| Crystal | Symmetry | System | Method | Remark | Result | experimental value |
|---|---|---|---|---|---|---|
| orthorhombic ScHfNO2 | #24 | - | mBEEF | - | theoretical E_g (direct) 3.201 eV | - |
| rhombohedral NaUO4 | #166 | +3.6% biaxial strain in (0001), no Poisson relaxation | HSE12s | - | theoretical bandgap 0.0 eV | - |
| monoclinic Ba3Au4In2 | #12 | [010] axis strained uniaxially by -2.4% | r2SCAN | - | distance from Ba to its farthest first-shell neighbor 4.120 Å; avg. transverse strain ε_T 1.170 % | - |
| triclinic C4H8N2O2Se | #2 | at p = 3 GPa | LDA | doubtful | effective mass of electrons 3.02 m_e | - |
| FeNi9Zn2 | P4/mmm | - | PBEsol | - | volume 11 Å³/atom | - |
| tetragonal ordered In0.8Ga0.2P | #82 | - | SevenNet-l3i5+D3(BJ) (machine-learned potential) | - | VRH shear modulus G 35.18 GPa; VRH-averaged elastic modulus E 88.66 GPa; single-crystal elastic constant C11 102.9 GPa; single-crystal elastic constant C12 38.20 GPa; single-crystal elastic constant C13 43.19 GPa; single-crystal elastic constant C33 99.12 GPa | - |
| tetragonal Zr5MoCu2 | #139 | - | MACE-MPA-0 (machine-learned potential) | - | enthalpy of formation 0.0 eV per atom | - |
| wurtz-stannite MgCu2SiSe4 | - | - | PBEsol | - | volume 22 Å³/atom | volume = 21.98 Å³/atom (293 K, diffraction) |
| rhombohedral Ga7P2As3Sb2 | #160 | - | PET-MAD-S 1.6+D3(BJ) (machine-learned potential) | - | single-crystal elastic constant C44 35.39 GPa; isotropic Poisson ratio (VRH) 0.246; Vickers hardness (empirical model) 5.962 GPa; longitudinal wave velocity of the polycrystalline aggregate 4.757 km/s; v_t (polycrystal) 2.762 km/s; θ_D from elastic constants 319.3 K | - |
| monoclinic In2Se | #12 | - | PBEsol | - | volume 26 Å³/atom | - |
| orthorhombic Lu5BiS4 | #71 | - | PBEsol | - | enthalpy of formation -1.6 eV per atom | - |
| hexagonal Mg2PdAl | #194 | - | r2SCAN | - | B_0 81 GPa | - |
| monoclinic Nb2MoSe6 | #12 | - | HSE06+D3(BJ) | - | theoretical bandgap 0.0 eV | - |
| ZrSiC2 | Pmm2 | - | rev-vdW-DF2 | - | enthalpy of formation 0.4 eV per atom | - |
| tetragonal ordered Cd0.25Zn0.75S | #121 | - | r2SCAN | - | volume 21 Å³/atom | - |
| orthorhombic RaSr2PdO5 | #71 | [010] axis strained uniaxially by -0.8% | r2SCAN | - | density of electronic states g(E) within roughly 0.2 eV on either side of the Fermi level 0.228 states/eV per atom; strain energy E_s 0.573 meV per atom; applied uniaxial stress (σ > 0 for tension) -1.343 GPa | - |
| triclinic Cu2Ga4S6IBr | #1 | at p = 3 GPa | LDA | - | theoretical bandgap 1.1 eV | - |
| orthorhombic Rb3SbO4 | #44 | in the Cs3SbO4 lattice | PBEsol+D3 | doubtful | hole effective mass (harmonic mean over directions) 4.149 m_e | - |
| rhombohedral CuZr | #166 | - | WC | - | density of electronic states g(E) within roughly 0.2 eV on either side of the Fermi level 1.046 states/eV per atom; mean Fermi velocity ⟨v_F⟩ 3.966 10⁵ m/s | - |
| monoclinic TaW2Ti4Mo2 | #12 | - | r2SCAN | - | lattice parameter along the a axis 13.04 Å; cell parameter along the b axis 4.530 Å; unit-cell parameter c 5.345 Å; crystal density 10.56 g/cc; mean nearest-neighbour (NN) spacing 2.682 Å; lattice angle β of the conventional cell 111.8 deg | - |
| monoclinic Pt7In3 | #12 | at p = 10 GPa | PBEsol | - | density of electronic states g(E) within roughly 0.2 eV on either side of the Fermi level 0.525 states/eV per atom | - |
| orthorhombic MgCuO2 | #67 | - | PBEsol | - | enthalpy of formation -1.6 eV per atom | - |
| hexagonal FeNiSb | #189 | - | WC | not the ground state | density of electronic states g(E) within roughly 0.2 eV on either side of the Fermi level 0.901 states/eV per atom; spin polarisation of the electronic states near the Fermi level -57.97 %; highest spin moment of any atom 2.062 Bohr magnetons | - |
| tetragonal MoNi9Sb2 | #123 | - | r2SCAN | - | lattice parameter along the a axis 3.657 Å; unit-cell parameter c 11.04 Å; crystal density 9.763 g/cc; mean nearest-neighbour (NN) spacing 2.551 Å | - |
| rhombohedral In6Al2P3As5 | #160 | - | PET-OMat-S (machine-learned potential) | - | B_0 56 GPa | - |
| MgCdZn2O4 | Pm | +2% biaxial strain in the (010) plane | PBEsol | without LO-TO splitting | ω_max(Γ) 568 cm⁻¹ | - |
| cubic Co7In | #225 | at p = 5 GPa | MACE-MPA-0 (machine-learned potential) | - | volume 12 Å³/atom | - |
| Sc2Ge2O7 | C2/c | - | r2SCAN | doubtful | hole effective mass (harmonic mean over directions) 3.223 m_e | - |
| Mg2MoInO6 | R3 | +2% biaxial strain in the (0001) plane, other dimensions held | LDA | - | magnetization M 0.1 μ_B/atom | - |
| rhombohedral V6C3N | #146 | - | PBEsol | - | volume 10 Å³/atom | - |
| tetragonal LaMn2Sn2 | #139 | - | HSE06 | - | magnetization M 0.0 μ_B/atom | - |
| trigonal YCuS2 | #156 | - | SevenNet-l3i5 (machine-learned potential) | - | θ_D from elastic constants 299.8 K | - |